First-principles data

tetragonal HfZr₂SiO₈ in P4̄m2, cell parameters taken from HfZr₂TiO₈ | GGA-PBEsol | theoretical minimum direct band gap 1.378 eV
rutile MnF₂ | SevenNet-l3i5 (machine-learned potential) | mean atomic volume 14 Å^3/atom [lab value: volume = 13.11 Å³/atom (diffraction)]
trigonal CoPt₂Ni in P3m1, +3% (0001) biaxial strain | EAM (force field) | E_strain 22.04 meV atom⁻¹ | mean biaxial stress (tension positive) 8.644 GPa
HfCoPt2Si4 in Pm, on the lattice of HfCoNi2Si4 | GGA-PBEsol | theoretical energy gap 0.0 eV
rhombohedral Sb₃Ga₂PAs₄ in R3m | GGA-PBEsol (remark: doubtful: the cells may differ in a second way, such as a distortion that only some of them made, so their differences needn't come from the stated change) | formation energy from the elements -0.1 eV per atom
hexagonal TiMoCo₆ in P6̄m2 | r²SCAN | mean atomic volume 11 Å^3/atom
trigonal Cd₆S₃SeTe₂ in P3m1, +1.5% (0001) biaxial strain | AM05 | theoretical energy gap 0.2 eV
CdI2-type FeBr₂ | rev-vdW-DF2 | c12 18.32 GPa | c13 9.89 GPa | c33 28.18 GPa | c44 6.29 GPa | maximum local spin moment 3.452 μ_B | Poisson's ratio (Hill) 0.273 [lab value: ordered moment = 4.2 μB (for Fe, 4.2 K)]
Si5GeSb8 in Cc | DFT-LDA | mean atomic volume 29 Å^3/atom
rhombohedral InAlSb₂ in R3m, -2% strain applied along the [0001] axis | GW (G0W0 from PBE) | theoretical energy gap 0.8 eV
monoclinic Cu₇Zn in P2/m, -0.8% (001) biaxial strain | PBE+D3(BJ) (remark: doubtful: it includes the strain energy of another functional's geometry) | E_strain -4.236 meV atom⁻¹
tetragonal CoRuAl₂ in P4/mmm, +1.5% strain applied along the [001] axis | MACE-MPA-0 (machine-learned potential) (remark: without LO-TO splitting) | maximum zone-center phonon frequency (no LO-TO splitting) 340 cm-1
rock-salt ScSb in Fm3̄m | revPBE | electronic DOS in a window of about ±0.2 eV centered on the Fermi energy 0.178 states/eV per atom | average electron speed at the Fermi level 6.450 10⁵ m/s | Voigt–Reuss–Hill shear modulus 34.24 GPa | aggregate Young's modulus Y (VRH) 87.01 GPa | c11 143.6 GPa | c12 22.95 GPa
hexagonal PdNiGe in P6₃/mmc | GGA-PBEsol | density ρ 10.12 g/cc | mean NN distance 2.469 angstrom | lattice constant a 4.063 angstrom | c lattice constant 5.456 angstrom | mean distance between the palladium site and the 14 closest atoms 2.716 angstrom [lab value: PdNiGe (PbFCl type, P4/nmm): density = 9.74 g/cm³ (X-ray density, X-ray diffraction)]
monoclinic CdHgSTe in P2, -1.5% (100) biaxial strain | GGA-PBE | average electron effective mass 0.19 m_0
tetragonal Mg₂HgTe₃ in I4̄m2 | PET-OMat-S (machine-learned potential) (remark: without LO-TO splitting) | maximum zone-center phonon frequency (no LO-TO splitting) 266 cm-1
monoclinic KAg₃Se₂ in C2/m, +3% biaxial strain in (010), no Poisson relaxation | PET-OMAD-S (machine-learned potential) | E_strain 8.453 meV atom⁻¹ | mean biaxial stress (tension positive) 1.788 GPa
NiAs-type CrAs | DFT-LDA | electronic DOS in a window of about ±0.2 eV centered on the Fermi energy 0.658 states/eV per atom | spin polarization near E_F 19.45 % | maximum local spin moment 2.273 μ_B [lab value: CrAs (MnP type, Pnma): ordered moment = 1.7 μB (for Cr)]
monoclinic Hf₃ZrSe₅Te₃ in Pm | PET-MAD-S 1.6+D3(BJ) (machine-learned potential) | bulk modulus K 30 GPa
trigonal FeCoO₂ in P3m1, -1.5% strain applied along the [0001] axis | GGA-PBEsol (remark: doubtful) | uniaxial stress σ (positive in tension) -1.282 GPa
CTi2O6 in C2 | MACE-MPA-0+D3(BJ) (machine-learned potential) | lowest q = 0 optical phonon frequency ν_opt (minus sign if imaginary) 75.63 cm-1
orthorhombic SrSnS₃ in Pnma, ε = +4.5% along [100], all other strain components zero | PBE+D3(BJ) | theoretical energy gap 0.8 eV
LiCuSi2 in Cmcm | MACE-MPA-0 (machine-learned potential) | mean atomic volume 16 Å^3/atom
monoclinic FeTaO₂S₂ in P2/m, cell parameters taken from FeTaO₂Se₂ | GGA-PBEsol | mean NN distance 2.115 angstrom | mean distance between the sulfur site and the 3 closest atoms 2.449 angstrom
trigonal GeSi₅ in P3m1 | GGA-PBE | mean atomic volume 21 Å^3/atom
MoSeTe in P63mc | DFT-LDA | mean atomic volume 22 Å^3/atom
trigonal GaAlN₂ in P3m1, ε = +3% along [0001], all other strain components zero | PBE0 | theoretical minimum direct band gap 4.562 eV
cubic Laves phase SrPd₂ in Fd3̄m | PW91+SOC | theoretical energy gap 0.0 eV
monoclinic SnCdZn₄O₆ in Cm | r²SCAN | theoretical energy gap 0.4 eV
orthorhombic SiGe in Pmm2, +1.6% (001) biaxial strain | PET-OMat-S (machine-learned potential) | mean atomic volume 22 Å^3/atom
monoclinic Li₂Ba₂Cd₃Sn₃ in Cm, -1.5% (100) biaxial strain | GGA-PBEsol (remark: doubtful: the k-mesh, or the interpolation on it, may be too coarse) | longest Sn–neighbour distance in the first coordination sphere 3.031 angstrom | out-of-plane strain ε_⊥ for the (100) orientation 1.856 %
Pt3Ni3Sb2 in P-4m2 | GGA-PBEsol | mean atomic volume 15 Å^3/atom